Calculations on TaNbN2 in P3m1 with r2SCAN meta-GGA yield a V/N of 13.0 Å^3/atom.
With DFT (PBEsol), we obtain for tetragonal LaYPt$_4$Ga$_4$ in P4mm a unit cell dimension a of 4.156 angstrom, a c lattice constant of 10.69 angstrom, a calculated density of 11.57 g/cm³, an average nearest-neighbour interatomic distance of 2.623 angstrom, a shortest Ga nearest-neighbour distance of 2.415 angstrom and a d$_{max}$ from Ga to its first coordination shell of 2.555 angstrom.
With DFT (PBEsol), we obtain for SrTiO3 in Amm2 (at 4.5 GPa) a V/N of 11.6 Å^3/atom. When SrTiO3 (Pm-3m) at ambient pressure is measured, the volume is 11.91 Å³/atom (diffraction).
With rev-vdW-DF2, we obtain for monoclinic ZrMoS$_4$ in P2/m (at 8 GPa) a unit cell dimension a of 5.419 angstrom, a cell length b of 3.302 angstrom, a c lattice constant of 5.744 angstrom, a calculated density of 5.096 g/cm³, an average nearest-neighbour interatomic distance of 2.435 angstrom and a shortest Mo nearest-neighbour distance of 2.421 angstrom.